Simulation summary

InGaAl2Sb4 (Pmm2), at 3 GPa
functional: PET-OMAD-S (machine-learned potential)
remark: without LO-TO splitting
highest Γ-point phonon frequency: 331 cm^-1

Ti₂CoSi (F4̄3m)
functional: DFT-PBE
remark: without LO-TO splitting
highest Γ-point phonon frequency: 324 cm^-1

hexagonal molybdenum monophosphide, [112̄0] axis strained uniaxially by -3%
functional: DFT-r2SCAN
remark: without LO-TO splitting
highest Γ-point phonon frequency: 417 cm^-1
expt.: unstrained MoP (P-6m2): highest zone-centre phonon = 409 cm⁻¹ (single crystal, Raman at room temperature)

La₂AgCuAs₄ (P4̄m2)
functional: MACE-MPA-0 (machine-learned potential)
remark: without LO-TO splitting
highest Γ-point phonon frequency: 174 cm^-1